C3Si in Pmma, +1.5% biaxial strain in the (001) plane
functional: rSCAN
volume: 8.2 Å³ per atom

C22H18Cl2N2Pd in P-1, No. 2
functional: rVV10
volume: 10.1 Å³ per atom
lab value: volume 11.11 Å³/atom (200 K, diffraction)

RuSn4 in P3121
functional: HSE06
volume: 22.8 Å³ per atom

Nb10 W1 in C2/m, No. 12
functional: r²SCAN
volume: 17.8 Å³ per atom

As2 Bi1 Li12 P1 in Imm2, No. 44, -2.4% uniaxial deformation along [010]
functional: r²SCAN
volume: 16.3 Å³ per atom

monoclinic gallium sesquisulfide
functional: GGA-PBEsol
volume: 21.6 Å³ per atom
lab value: volume 21.34 Å³/atom (294 K, diffraction)

Bi5 Hg2 In1 in Cm, No. 8
functional: r²SCAN
volume: 31.2 Å³ per atom

ordered NbGa0.5Al1.5 in R-3m, No. 166
functional: PET-MAD-S 1.6 (machine-learned potential)
volume: 15.5 Å³ per atom

Ga1 Se3 in Cmcm, No. 63
functional: rev-vdW-DF2
volume: 23.3 Å³ per atom

AgCu3Sn3 in I4mm
functional: GGA-PBEsol
volume: 18.0 Å³ per atom

Fe3 Pd1 in Pmmn, No. 59
functional: HSE06
volume: 13.6 Å³ per atom
lab value: Fe3 Pd1 (Pm-3m): volume 13.91 Å³/atom (diffraction)

LiBi3O8 in C2/m
functional: r²SCAN
volume: 13.9 Å³ per atom

Cu3 K2 P2 Rb1 in R-3m, No. 166, +2.25% uniaxial deformation along [11-20]
functional: PBE0
volume: 24.6 Å³ per atom

S1 Sc4 Zr1 in C2/c, No. 15
functional: GGA-PBEsol
volume: 22.0 Å³ per atom

WFeB2 in Pnma, +2% uniaxial strain along [001]
functional: GGA-PBEsol
volume: 9.2 Å³ per atom

Ag1 Mg3 Rh1 Y3 Zn1 in P-6, No. 174
functional: PET-MAD-S 1.6 (machine-learned potential)
volume: 22.5 Å³ per atom